First-principles data

GdCsS2 (R-3m, no. 166)
functional: DFT (PBEsol)
a: 4.081 Å
c lattice constant: 23.77 Å
measured: a = 4.116, c = 24.043 Å

Ir2K3O6 (R-3, no. 148), substitutional Na impurity at the K site (Na(K)), 1 in 12
functional: DFT (r2SCAN)
a: 10.74 Å
c lattice constant: 10.59 Å
mean dopant–neighbour distance over the 6 closest atoms: 2.617 Å
relative change in volume per atom: -1.355 %